Simulation summary

r2SCAN gives HfMn<sub>2</sub> (P6<sub>3</sub>/mmc) (remark: doubtful: it includes the strain energy of another functional's geometry) a formation energy per atom of 0.05 eV per atom. In experiments on it, the formation enthalpy is -60.9 kJ/mol (powder, high-temperature direct synthesis calorimetry).
SevenNet-0 (machine-learned potential) predicts that Mg<sub>2</sub>ZrTiO<sub>6</sub> (P4/mmm) has a formation energy per atom of -2.46 eV per atom.